{"formula": "YSc2AlN4", "sg": "P2/m", "xc": "r2SCAN", "G_VRH [GPa]": 136.6, "E_VRH [GPa]": 334.3, "isotropic Poisson ratio (VRH)": 0.223, "polycrystalline longitudinal sound velocity [km/s]": 9.054, "speed of sound (shear waves, polycrystal) [km/s]": 5.403}
{"formula": "SiGe9", "sg": "Imm2", "xc": "GFN1-xTB (tight binding)", "G_VRH [GPa]": 34.93, "E_VRH [GPa]": 89.71, "isotropic Poisson ratio (VRH)": 0.284, "hardness (Vickers, empirical estimate) [GPa]": 5.274, "polycrystalline longitudinal sound velocity [km/s]": 4.968, "speed of sound (shear waves, polycrystal) [km/s]": 2.728}
{"formula": "wurtzite InN", "sg": "P6_3mc", "xc": "GFN1-xTB (tight binding)", "G_VRH [GPa]": 28.55, "E_VRH [GPa]": 76.21, "elastic constant C11 [GPa]": 118.8, "elastic constant C12 [GPa]": 56.96, "elastic constant C13 [GPa]": 52.31, "elastic constant C33 [GPa]": 130.8, "measured": "C12 = 104 GPa (298 K); InN (P63mc): C11 = 225 GPa (film, grazing-incidence inelastic x-ray scattering), C13 = 108 GPa (film, grazing-incidence inelastic x-ray scattering), C33 = 265 GPa (film, grazing-incidence inelastic x-ray scattering)"}
{"formula": "delafossite AuAlO2", "sg": "R-3m", "xc": "PBE", "G_VRH [GPa]": 72.31, "E_VRH [GPa]": 190.4, "elastic constant C11 [GPa]": 291.9, "elastic constant C12 [GPa]": 91.43, "elastic constant C13 [GPa]": 91.63}